DFT results

- Ti2CSi (space group Pmmn, No. 59), P = 3 GPa: LDA density of states within about 0.2 eV of the Fermi level 0.386 states/eV per atom
- PtPdNi2Si4 (space group Pm, No. 6), uniaxial strain ∥ [010]: +2.25%: PBE density of states within about 0.2 eV of the Fermi level 0.232 states/eV per atom
- AuAgTl6 (space group R-3m, No. 166): PBEsol (remark: doubtful) density of states within about 0.2 eV of the Fermi level 0.444 states/eV per atom
- rhombohedral antimony (space group R-3m, No. 166), P = 1.5 GPa: PBE+SOC (remark: doubtful) density of states within about 0.2 eV of the Fermi level 0.103 states/eV per atom
- fluorite-type platinum dialuminide: PBEsol density of states within about 0.2 eV of the Fermi level 0.388 states/eV per atom, mean Fermi velocity 10.03 10⁵ m/s
- TaNb2N3 (space group Immm, No. 71), P = 6 GPa: r2SCAN+rVV10 density of states within about 0.2 eV of the Fermi level 0.430 states/eV per atom
- Ag5CuSn2 (space group Pmm2, No. 25): optB88-vdW density of states within about 0.2 eV of the Fermi level 0.291 states/eV per atom
- Hg2Ge (space group Fm-3m, No. 225): PBEsol density of states within about 0.2 eV of the Fermi level 0.369 states/eV per atom, mean Fermi velocity 9.567 10⁵ m/s
- ZrAgSi2 (space group P4/nmm, No. 129), shear strain of +5.4% between the [110] and [001] directions: PBEsol density of states within about 0.2 eV of the Fermi level 0.405 states/eV per atom, energy relative to the unstrained cell 12.85 meV/atom, shear stress 4.554 GPa
- CoAl2 (space group Cmmm, No. 65), P = 15 GPa: LDA density of states within about 0.2 eV of the Fermi level 0.381 states/eV per atom
- titanium trialuminide (TiAl3) (space group P4/mmm, No. 123): PBEsol density of states within about 0.2 eV of the Fermi level 0.766 states/eV per atom, mean Fermi velocity 4.048 10⁵ m/s
- potassium tetrafluoroargentate(II) (K2AgF4) (space group I4/mmm, No. 139), (110)-plane biaxial strain: +1.5%: vdW-DF-C09 density of states within about 0.2 eV of the Fermi level 0.387 states/eV per atom, energy relative to the unstrained cell 1.244 meV/atom, mean in-plane stress, positive in tension 0.824 GPa
- manganese telluride (MnTe) (space group P63/mmc, No. 194): LDA (remark: not the ground state) density of states within about 0.2 eV of the Fermi level 1.268 states/eV per atom, mean Fermi velocity 2.741 10⁵ m/s, spin polarisation near the Fermi level -48.31 %, largest spin moment on one atom 3.161 μB [measured: ordered moment = 4.62 μB (for Mn, at 2 K, by neutron diffraction, on a single crystal)]
- rock-salt indium nitride, uniaxial strain ∥ [001]: -1.6%: PBEsol (remark: doubtful) density of states within about 0.2 eV of the Fermi level 0.021 states/eV per atom
- NiPt (space group P4/mmm, No. 123), at the lattice parameters of NiFe: PBE density of states within about 0.2 eV of the Fermi level 1.542 states/eV per atom, mean Fermi velocity 3.261 10⁵ m/s, spin polarisation near the Fermi level -18.88 %, largest spin moment on one atom 0.379 μB [measured: unstrained Ni0.5Pt0.5 (alloy, Fm-3m): ordered moment = 0.28 μB (for Ni, magnetic diffuse neutron scattering)]
- PbGeAs2 (space group R3m, No. 160), at the lattice parameters of PbSiAs2: rev-vdW-DF2 density of states within about 0.2 eV of the Fermi level 0.259 states/eV per atom, mean Fermi velocity 4.730 10⁵ m/s